First-principles data

compound	space group	case	method	remark	result	expt.
Zn6P3ICl2	-	2D slab	HSE06@PBE	doubtful	electron affinity 3.11 eV	-
Zr-Ni compound ZrNi5	F-43m, cubic	neutral zirconium vacancy (V_Zr), 24-atom host supercell, Zr-rich regime	DFT-PBE	-	formation energy 5.55 eV	-
3R-molybdenum diselenide	R3m, rhombohedral	2D slab, 4-layer slab	DFT-PBE	doubtful	ionization potential 4.76 eV	-
cubic double perovskite BYNO (110) surface	-	thickness t = 11.9 Å	DFT-r2SCAN	-	electron affinity 2.44 eV	-
yttrium aluminum tin germanide Y2AlSnGe2	-	(100) surface slab, thickness ≈ 10 Å, indices referred to the ordered cell	DFT (LDA)	-	work function 3.42 eV	-
Hf2TiCN2	P3m1	S substituting for C, 1 in 4	DFT-r2SCAN	-	substitution energy 0.61 eV	-
ScAlO3 (scandium aluminate)	R32, rhombohedral	neutral aluminum vacancy (V_Al), 40 atoms per supercell	WC	-	theoretical widest gap near the Fermi level 4.036 eV; theoretical gap between filled and empty levels 0.000 eV	-
ordered Ga0.25Al0.75As	R3m, rhombohedral	lead substitutional on aluminum (Pb_Al) (site 3 of 3), site fraction 1/12	DFT-r2SCAN	doubtful: it includes the strain energy of another functional's geometry	substitution energy 2.41 eV	-
ordered Hf0.5Zr0.5O2 (010) surface	Pc, monoclinic	thickness t = 10.1 Å	PET-OMat-S (machine-learned potential)	-	surface energy 1.66 J/m2	-
Zr-Ga compound Zr2Ga	I4/mcm, tetragonal	-	DFT-r2SCAN	-	formation energy -0.54 eV/atom	formation enthalpy = -160 kJ/mol (give or take 0.022, by direct synthesis calorimetry)
barium titanium tin oxide Ba2TiSnO6	P4mm, tetragonal	fluorine substitutional on oxygen (F_O) (next to 2 Sn), doped with 8.33% fluorine	rSCAN	-	theoretical widest gap near the Fermi level 2.576 eV; theoretical gap between filled and empty levels 0.000 eV	-
cadmium manganese telluride CdMnTe2	Cm, monoclinic	neutral tellurium vacancy (V_Te) (next to 3 Cd and 1 Mn), 32 atoms per supercell	DFT-PBEsol	-	mean outward shift of the defect site's first shell of neighbours -0.408 Å; largest shift of a host atom 0.957 Å	-